crystal; symmetry; case; lab value; method; remark; result
Cs₂Pb₂Cl₃Br₃; Cm; +1.6% biaxial strain in the (100) plane; unstrained CsPbBr1.5Cl1.5 (alloy, Pnma): band gap = 2.6 eV (diffuse reflectance); HSE06@PBE; -; calculated smallest direct gap 2.306 eV
SnHfO4; Cmmm; -; -; DFT (LDA); -; calculated band gap 2.47 eV
Mg₃Cu₃S₅Se; P3m1; -; -; PET-OMat-S (machine-learned potential); -; lowest optical phonon at the zone centre (negative if imaginary) 25.83 cm⁻¹
MnFeSi₄; I422; on the lattice of MnFeGe4; -; DFT-PBEsol; -; "mean distance to the nearest neighbour 2.499 Å; mean distance from the Si site to its 15 nearest neighbours 2.876 Å"
Zr3GeO8; Immm; -; -; SevenNet-l3i5 (machine-learned potential); -; "shear modulus (Hill average) 84.72 GPa; Young's modulus (Hill average) 221.7 GPa"
GaAl₂As₃; P3m1; -; -; DFT-PBE; -; lowest optical phonon at the zone centre (negative if imaginary) 60.54 cm⁻¹
KScHf2O6; Amm2; -; -; revTPSS; doubtful; electron effective mass 1.95 m_e
TaWB₄; P6̄m2; -; -; PET-OMat-S (machine-learned potential); -; lowest optical phonon at the zone centre (negative if imaginary) 87.68 cm⁻¹
AlSe; -; two-dimensional (2D) nanosheet, +1.5% uniaxial strain along a shortest lattice vector; -; PBEsol+D3(BJ); -; electron affinity 3.57 eV
Sc₂O₂Se; I4/mmm; -; -; DFT (LDA); -; volume 14.0 Å³/atom
TiCrCN; R3m; -; -; PET-OMat-S (machine-learned potential); not the ground state; formation energy -0.75 eV/atom
TaMoCo3Ni3; Pm; -; -; DFT-PBE; -; density of states within about 0.2 eV of the Fermi level 0.720 states/eV per atom
PdSeS; P2₁/c; -1.6% biaxial strain in the (010) plane; unstrained PdSeS (PdS2 type): band gap = 0.65 eV; revPBE; -; calculated band gap 0.27 eV
rhombohedral Sb; -; -; volume = 29.99 Å³/atom (78 K, diffraction); PET-OMAD-S (machine-learned potential); -; volume 29.8 Å³/atom
hcp Al; P6₃/mmc; +1.5% shear strain between [1-100] and [11-20]; -; DFT-PBEsol; -; lowest optical phonon at the zone centre (negative if imaginary) 146.1 cm⁻¹
CdMgBr₂I₂; Pmm2; -; -; HSE06@PBE; -; calculated smallest direct gap 3.350 eV
rock-salt HfC; -; -2% biaxial strain in the (001) plane; -; DFT-PBE; -; calculated band gap 0.00 eV
Ni; Fm-3m; -; saturation moment per atom = 0.6 μB (bulk value); DFT-r2SCAN; -; magnetic moment 0.76 μB/atom
YbReMnSb₂; P3m1; +1.5% uniaxial strain along [0001], other dimensions held; -; DFT-PBE; 4f moments left out; "density of states within about 0.2 eV of the Fermi level 0.490 states/eV per atom; spin polarisation near the Fermi level 50.49 %; largest spin moment on one atom 2.579 μB; energy relative to the unstrained cell 1.442 meV/atom; uniaxial stress, positive in tension 1.461 GPa"
Ca₂AlVO₆; Fm3̄m; at 6 GPa; -; DFT-r2SCAN; doubtful; electron effective mass 1.23 m_e
B₄P₂AsSb; Pmm2; +2% uniaxial strain along [001], other dimensions held; -; MACE-MPA-0 (machine-learned potential); -; "energy relative to the unstrained cell 3.908 meV/atom; uniaxial stress, positive in tension 4.468 GPa"
WAs2; I4/mmm; -; -; DFT-PBE; -; lowest optical phonon at the zone centre (negative if imaginary) 108.7 cm⁻¹
LaLuAl₂O₆; R32; -; -; SevenNet-0 (machine-learned potential); -; formation energy -3.32 eV/atom
MgGeN₂; R3m; -; -; DFT-PBEsol; without LO-TO splitting; highest zone-center phonon 820 cm-1
HgBiO2; P63/mmc; -; -; PBE+D3(BJ); -; formation energy -0.62 eV/atom
CdZnS₂; P3m1; -; -; DFT-PBEsol; -; "lattice constant a 3.937 Å; lattice constant c 19.59 Å; density 4.581 g/cm³; mean distance to the nearest neighbour 2.383 Å; shortest distance from Cd to its first shell of neighbours 2.484 Å; longest distance from Cd to its first shell of neighbours 2.513 Å"
FeCoO2; P3m1; -0.75% uniaxial strain along [0001]; -; DFT-PBEsol; -; "density of states within about 0.4 eV of the Fermi level 0.960 states/eV per atom; spin polarisation near the Fermi level -77.70 %; largest spin moment on one atom 3.482 μB; energy relative to the unstrained cell 0.159 meV/atom"
CsPbIBr₂; P4/mmm; -; -; DFT-PBEsol; doubtful: it includes the strain energy of another functional's geometry; formation energy -1.33 eV/atom
LiZn; P4/mmm; -; -; DFT (LDA); -; "density of states within about 0.2 eV of the Fermi level 0.289 states/eV per atom; mean Fermi velocity 10.87 10⁵ m/s"
FeNi₃B₄; Pm; -; -; DFT-PBEsol; -; magnetic moment 0.07 μB/atom
TaAs₂; I4/mmm; -; -; DFT-PBEsol; -; "density of states within about 0.2 eV of the Fermi level 0.439 states/eV per atom; mean Fermi velocity 8.981 10⁵ m/s"
KNi₂PBr; I4mm; at 4 GPa; -; DFT-PBE; -; change in volume -7.878 %